We ran HSE06 on Ag2ZnPbTe4 in I-42m, No. 121 and found that its volume per atom is 33.2 Å3/atom.

We ran PET-MAD-S 1.6+D3(BJ) (machine-learned potential) on Rb2HOBr in P21/m, No. 11 (-1% uniaxial deformation along [001]) and found that its volume per atom is 25.4 Å3/atom.

We ran GAM on α-lithium antimonide and found that its volume per atom is 21.0 Å3/atom. Measurements on it find a volume of 19.88 Å³/atom (diffraction).

We ran HSE06 on CdCu2SnTe3Se in Cm, No. 8 and found that its volume per atom is 29.0 Å3/atom.

We ran optB86b-vdW on NaMgAsO4 in I-4 (at 20 GPa) and found that its volume per atom is 11.1 Å3/atom.

We ran PET-MAD-S 1.6 (machine-learned potential) on Ga3AlN4 in P3m1, No. 156 and found that its volume per atom is 11.1 Å3/atom.

We ran HSE06 on AuBiS2 in R-3m, No. 166 ((0001) biaxial strain, ε = -1.5%) and found that its volume per atom is 28.2 Å3/atom.

When CdZn5STe5 in Cm, No. 8 is calculated with r2SCAN, the volume per atom is 28.0 Å3/atom.

We ran r2SCAN on Pd3Cu in P4/mmm, No. 123 and found that its volume per atom is 14.1 Å3/atom.

We ran WC on HfGa2Al in I4/mmm, No. 139 and found that its volume per atom is 16.8 Å3/atom.

We ran PBEsol+U on lead metavanadate (PbV2O6) in C2/m, No. 12 (remark: doubtful: it relaxed to a cell whose proportions differ from the given one's by over 8%) and found that its volume per atom is 14.7 Å3/atom.

When ZrIr2 in Cmmm, No. 65 is calculated with MACE-MPA-0 (machine-learned potential), the volume per atom is 16.6 Å3/atom. When ZrIr2 (Fd-3m) is measured, the volume is 16.61 Å³/atom (diffraction).

When Sc2Br4ICl in Cm, No. 8 is calculated with HSE06+D3, the volume per atom is 32.7 Å3/atom.

We ran PBEsol on Ta8SiGe3 in P422 and found that its volume per atom is 16.3 Å3/atom.

When lithium monosilicide (LiSi) in P3m1, No. 156 is calculated with LDA, the volume per atom is 16.5 Å3/atom. Experimentally, LiSi (I41/a) has a volume of 15.70 Å³/atom (293 K, diffraction).

We ran HSE06+D3 on HfS2BrCl in P1 and found that its volume per atom is 25.5 Å3/atom.

When Au2CdSnS3Se in Cm, No. 8 is calculated with r2SCAN, the volume per atom is 25.3 Å3/atom.

We ran PET-OMAD-S (machine-learned potential) on chalcopyrite CuGaS2 in I-42d and found that its volume per atom is 18.3 Å3/atom. In the lab, it shows a volume of 18.72 Å³/atom (diffraction).

When MnRh in Pm-3m, No. 221 ((110) biaxial strain, ε = +1.6%) is calculated with HSE06, the volume per atom is 15.0 Å3/atom. Experimentally, unstrained MnRh (Pm-3m) has a volume of 14.20 Å³/atom (diffraction).

When In2O3 in Pbcn is calculated with r2SCAN, the volume per atom is 12.3 Å3/atom. Measurements on In2O3 (R-3c) find a volume of 12.61 Å³/atom (diffraction).

We ran PBEsol on CaCuIn2 in Cmcm, No. 63 (under an applied pressure of 1 GPa) and found that its volume per atom is 21.2 Å3/atom. Experiment gives CaCuIn2 (Cmcm) at ambient pressure a volume of 22.09 Å³/atom (diffraction).

We ran PBEsol on BaMg2S3 in Immm, No. 71 and found that its volume per atom is 22.5 Å3/atom.

When Rb2PdF2IBr in Pm, No. 6 is calculated with r2SCAN+D3(BJ), the volume per atom is 27.2 Å3/atom.

We ran CHGNet 0.3.0 (machine-learned potential) on BaSrHf2O6 in R3 (at 10 GPa) and found that its volume per atom is 14.4 Å3/atom.

We ran SCAN+rVV10 on L12 Pt3In in Pm-3m, No. 221 (+0.75% uniaxial deformation along [111]) and found that its volume per atom is 15.6 Å3/atom. Experiment gives unstrained Pt3In (Pm-3m) a volume of 15.86 Å³/atom (diffraction).

We ran HSE06 on AgAuSn8 in C222, No. 21 and found that its volume per atom is 25.5 Å3/atom.

When Sn2SiGe5 in Cm, No. 8 is calculated with r2SCAN, the volume per atom is 25.3 Å3/atom.

We ran r2SCAN on CsCl-type PdAl ((001) biaxial strain, ε = +2.4%) (remark: doubtful: the k-mesh, or the interpolation on it, may be too coarse) and found that its volume per atom is 14.4 Å3/atom.

When AuZrPO5 in C2/c, No. 15 is calculated with PBEsol, the volume per atom is 13.9 Å3/atom.

When Pd4AuIn in C2/m, No. 12 (under an applied pressure of 3 GPa) is calculated with TM, the volume per atom is 15.5 Å3/atom.

When Ag5Pd in R32 is calculated with r2SCAN+D3(BJ), the volume per atom is 16.4 Å3/atom.

We ran r2SCAN+SOC on NbCu3 in P4/nmm and found that its volume per atom is 13.2 Å3/atom.